DFT results

At the GGA-PBE level, Cu_Ni in Co2NiSi6 (I4/mmm, No. 139) (1 in 5) shows a lattice parameter a of 3.804 angstrom, a unit-cell edge length c of 16.18 angstrom, an average bond length at the dopant site (8 nearest neighbors) of 2.396 angstrom and an atomic volume change ΔΩ/Ω0 of 0.522 %.
At the MS2 level, ordered PbS0.5Se0.5 (110) (P4/mmm, No. 123) (9.0 Å film) shows an ionisation energy of 4.48 eV.
At the GGA-PBE level, tetragonal sodium niobate (P4/mbm, No. 127) shows a volume of 12.2 Å³/atom. In the lab, NaNbO3 (Pbcm) shows a volume of 11.88 Å³/atom (diffraction).
According to MACE-MPA-0 (machine-learned potential), the (111) surface of δ-TiH2 (Fm-3m) (5.1 Å film) has a γ_surf of 1.37 J m-2.
At the HSE level, an atomically thin sheet of manganese(III) chloride (P3212, No. 153) (1 layer) (remark: not the ground state) shows a net magnetic moment μ of 1.00 μB per atom.
At the PBE+D3 level, the (100) surface of Au3CuSn4 (C2/m) (10.8 Å film) shows a mean density of states in a window of roughly ±0.2 eV centred on EF of 0.460 states/eV per atom.
According to DFT-LDA, Cu3Au-type PtNi3 (111) (6.3 Å film) (remark: doubtful) has a net magnetic moment μ of 0.64 μB per atom.
At the HSE06@PBE level, Na2PS3 (110) (C2/m, No. 12) (5.6 Å film) shows a theoretical minimum direct band gap of 4.312 eV.
At the GGA-PBE level, rock-salt rubidium hydride (110) (Fm-3m, No. 225) (12.6 Å film) shows an ionisation energy of 3.17 eV.
According to GGA-PBEsol, cinnabar mercury telluride (10-10) (13.0 Å film) has an ionisation energy of 4.90 eV. In the lab, HgTe (F-43m) shows an ionisation energy of 5.5 eV (photoelectric threshold).
At the r²SCAN level, Sr4HfZr3O12 (P4/m, No. 83) (remark: doubtful: it includes the strain energy of another functional's geometry) shows a formation energy of -3.66 eV/atom.
According to GGA-PBEsol, a (010) surface slab of titanium monosilicide (about 8 Å thick, with Ta for the outermost Ti) has a work function of 4.01 eV.
At the r²SCAN level, ordered Ta0.8Nb0.2C (100) (C2/m, No. 12) (4.6 Å film) (remark: doubtful: it includes the strain energy of another functional's geometry) shows a γ_surf of 3.66 J m-2.
At the GGA-PBEsol level, tin (P63/mmc, No. 194) shows a lattice parameter a of 4.618 angstrom, a unit-cell edge length c of 15.09 angstrom, a density of 5.657 g/cm^3, an average nearest-neighbor distance of 2.824 angstrom and a minimum pair distance r_min (H atoms omitted) of 2.822 angstrom. In the lab, Sn (β (white), I41/amd) shows a density of 7290 kg/m³ (293 K).
According to GGA-PBEsol, TiTaO4 (I-4m2, No. 119) has a mean density of states in a window of roughly ±0.2 eV centred on EF of 0.690 states/eV per atom, a spin polarisation in the vicinity of the Fermi level of 87.71 % and a highest spin magnetic moment among all atomic sites of 0.639 μ_B.
At the GGA-PBE level, the (11-20) surface of TaSiC2 (R3m) (4.8 Å film) shows a mean density of states in a window of roughly ±0.2 eV centred on EF of 0.275 states/eV per atom.